With PET-OMAD-S (machine-learned potential), we obtain for SnCu$_8$Ca$_4$GeAs$_6$ (No. 121) a shear modulus (Hill average) of 32.11 GPa, a Young's modulus (Hill average) of 85.18 GPa, an elastic constant C11 of 122.7 GPa, an elastic constant C12 of 54.50 GPa, an elastic constant C13 of 60.32 GPa and an elastic constant C33 of 143.0 GPa.
Calculations on Mo2SSeTe2 (P3m1, #156) with rev-vdW-DF2 yield a shear modulus (Hill average) of 32.81 GPa, a Young's modulus (Hill average) of 79.49 GPa, an elastic constant C11 of 158.2 GPa, an elastic constant C12 of 36.75 GPa and an elastic constant C13 of 11.66 GPa.
With PET-OMAD-S (machine-learned potential), we obtain for CaCrO4 (Imma) a shear modulus (Hill average) of 20.58 GPa, a Young's modulus (Hill average) of 52.51 GPa, a highest zone-centre vibration of the computed cell of 983.1 cm⁻¹, a Poisson's ratio (Hill average) of 0.276, a longitudinal speed of sound in a polycrystal of 4.602 km/s and a transverse speed of sound in a polycrystal of 2.560 km/s.
With SevenNet-0 (machine-learned potential), we obtain for CuRh$_2$Pd$_2$ (No. 63) a shear modulus (Hill average) of 49.61 GPa, a Young's modulus (Hill average) of 136.9 GPa, a Poisson's ratio (Hill average) of 0.380, a longitudinal speed of sound in a polycrystal of 4.785 km/s, a transverse speed of sound in a polycrystal of 2.106 km/s and an elastic Debye temperature of 291.5 K.
With HSE06 hybrid DFT, we obtain for CdRh$_7$ (No. 225) a shear modulus (Hill average) of 132.2 GPa, a Young's modulus (Hill average) of 337.6 GPa, an elastic constant C11 of 380.3 GPa, an elastic constant C12 of 187.4 GPa, an elastic constant C44 of 163.4 GPa and a Poisson's ratio (Hill average) of 0.277.
Calculations on Li$_5$HF$_4$ (No. 12) with PET-MAD-S 1.6 (machine-learned potential) yield a shear modulus (Hill average) of 52.71 GPa, a Young's modulus (Hill average) of 124.0 GPa, a Poisson's ratio (Hill average) of 0.176, a longitudinal speed of sound in a polycrystal of 7.589 km/s, a transverse speed of sound in a polycrystal of 4.757 km/s and an elastic Debye temperature of 781.0 K.
With PET-MAD-S 1.6 (machine-learned potential), we obtain for MgAu2SiS2Se2 (C2) a shear modulus (Hill average) of 11.90 GPa, a Young's modulus (Hill average) of 30.74 GPa, a Poisson's ratio (Hill average) of 0.291, a longitudinal speed of sound in a polycrystal of 2.624 km/s, a transverse speed of sound in a polycrystal of 1.424 km/s and an elastic Debye temperature of 164.8 K.
Calculations on perovskite potassium metatantalate with DFT (PBEsol) yield a shear modulus (Hill average) of 128.8 GPa, a Young's modulus (Hill average) of 319.0 GPa, an elastic constant C11 of 453.7 GPa, an elastic constant C12 of 77.70 GPa and an elastic constant C44 of 99.62 GPa. When it is measured, the shear modulus is 124 GPa, the Young's modulus is 316 GPa, the C11 is 434.4 GPa (cubic perovskite, single crystal, Brillouin scattering), the C12 is 102.7 GPa (cubic perovskite, single crystal, Brillouin scattering) and the C44 is 109 GPa (cubic, single crystal, 298 K).